crystal, space group, system, measured, method, remark, result
Co6InSb, P4/mmm, -, -, PET-OMat-S (machine-learned potential), -, G_Hill 45.24 GPa; E_VRH 123.0 GPa; elastic modulus C11 174.9 GPa; elastic modulus C12 136.8 GPa; elastic modulus C13 130.3 GPa; elastic modulus C33 172.3 GPa
monoclinic Nb12O29, -, -, "a = 20.717 Å (diffraction, on the paper's own axes)", DFT (r2SCAN), -, unit-cell edge length a 20.82 angstrom; lattice constant b 3.816 angstrom; lattice constant c 15.76 angstrom; D_calc 4.553 g/cm^3; mean distance to the closest neighbouring atom 1.866 angstrom; interaxial angle β in the conventional cell 113.1 degrees
Li2Nb2SeS5, Cm, -, -, SevenNet-0 (machine-learned potential), -, incompressibility 44 GPa
Sc5CsS8, No. 12, -, -, DFT (r2SCAN), -, formation energy per atom -2.19 eV atom⁻¹
CB4Cl6O, No. 160, at 0.5 GPa, -, BEEF-vdW, doubtful: the result may have an error that comes from the set-up or the analysis, CBM effective mass 2.57 m_e
RhNb2Ta3, No. 123, -, -, PBEsol+DMFT, -, largest local d moment surviving at long times in the paramagnet 0.074 μ_B; largest instantaneous d-shell magnetic moment 1.723 μ_B; QP mass enhancement 1.055
LaLiCu2Ni2, P-3m1, -1% biaxial strain in the (10-10) plane, -, DFT (PBEsol), -, density of electronic states g(E) within roughly 0.2 eV on either side of the Fermi level 0.513 states/eV per atom; E_strained − E_unstrained 0.975 meV atom⁻¹; mean biaxial stress (tension positive) -0.903 GPa
AuTlBr4, C2/m, -, -, hybrid DFT (HSE06), doubtful, orientationally averaged effective hole mass (harmonic average) 1.739 m_e
ZnRhCa2O6, No. 12, -, -, LAK, -, magnetic moment 0.30 μB/atom
AlAuSiSe4, No. 82, -, -, RPA@r2SCAN, -, formation energy per atom -0.57 eV atom⁻¹
Cu4IrTa, No. 216, -, -, DFT (r2SCAN), -, Poisson's ratio (Voigt–Reuss–Hill average) 0.316; polycrystalline P-wave velocity 5.142 km s⁻¹; aggregate shear-wave velocity V_S 2.669 km s⁻¹; Debye temperature from elastic constants 382.6 K
OsCl4, Cmmm, -1% biaxial strain in the (001) plane, -, HSE06+D3, -, maximum atom-resolved spin moment 1.477 μ_B; E_strained − E_unstrained 0.615 meV atom⁻¹; mean biaxial stress (tension positive) -0.226 GPa
PtCu5TaTi, No. 25, -, -, DFT (PBEsol), -, Debye temperature from elastic constants 296.7 K
SnC9Si2, P-4m2, +1.2% uniaxial strain along [110], -, hybrid DFT (HSE06), doubtful, calculated VBM–CBM gap 0.46 eV
ScSb2O4Cl, No. 123, on the lattice of LuSb2O4Cl, -, MGGAC, -, calculated E_g (direct) 1.947 eV
WCsSO6, No. 149, -, -, PET-OMat-S (machine-learned potential), without LO-TO splitting, ω_max(Γ) 783 1/cm
Fe2Co3Mn4, C2/m, on the lattice of Fe2Co3Pt4, -, hybrid DFT (HSE06), -, density of electronic states g(E) within roughly 0.2 eV on either side of the Fermi level 0.288 states/eV per atom; spin polarisation in the vicinity of the Fermi level -21.32 %; maximum atom-resolved spin moment 3.983 μ_B
Na2MnS2, Ibam, on the lattice of Na2CoS2, -, PBEsol+DMFT, -, largest local d moment surviving at long times in the paramagnet 4.630 μ_B; largest instantaneous d-shell magnetic moment 4.670 μ_B
wolframite WNiO4, -, at 2 GPa, -, DFT (r2SCAN), -, CBM effective mass 1.01 m_e
Cl, No. 61, at 8 GPa, -, HSE12s, -, CBM effective mass 0.94 m_e
KRbH2I4, No. 97, I422 order with 100% unlike pairs, -, hybrid DFT (HSE06), -, mean atomic volume 37.9 Å³ per atom
AlCuZr, No. 74, -, -, DFT (r2SCAN), doubtful, density of electronic states g(E) within roughly 0.2 eV on either side of the Fermi level 0.514 states/eV per atom; maximum atom-resolved spin moment 0.722 μ_B
InSbS2, No. 160, -0.75% biaxial strain in the (0001) plane, -, rVV10, -, mean atomic volume 26.4 Å³ per atom
LiO2Cl, No. 63, -, "LiO2Cl (P42/ncm): volume 14.35 Å³/atom (293 K, diffraction)", r2SCAN+D3(BJ), -, mean atomic volume 13.3 Å³ per atom
WSeS, No. 12, -, -, HSE06+D3, -, total energy with respect to the C2/m configuration with 65% unlike-atom pairs 11.33 meV atom⁻¹
C2H4N2Se2, No. 14, -, -, rVV10, -, orientationally averaged effective hole mass (harmonic average) 1.226 m_e
Co6SiSb, No. 123, -0.75% uniaxial strain along [001], -, PBEsol+DMFT, -, largest local d moment surviving at long times in the paramagnet 0.576 μ_B; largest instantaneous d-shell magnetic moment 1.515 μ_B; QP mass enhancement 1.746
chalcopyrite AlAgS2, -, +2% biaxial strain in the (100) plane, unstrained AlAgS2 (I-42d): volume 20.80 Å³/atom (diffraction), AM05, -, mean atomic volume 21.1 Å³ per atom
rutile SnO2, No. 136, -, electron mass 0.3 m_e (density-of-states), DFT (r2SCAN), -, CBM effective mass 0.21 m_e
HgCdSn2S4, No. 10, -, -, hybrid DFT (HSE06), -, calculated VBM–CBM gap 0.00 eV
SnSb4Se7, No. 164, -, -, BEEF-vdW, -, incompressibility 16 GPa
RuRbS2, No. 15, at 6 GPa, -, PBEsol+DMFT, -, largest local d moment surviving at long times in the paramagnet 0.216 μ_B; largest instantaneous d-shell magnetic moment 1.595 μ_B; QP mass enhancement 1.160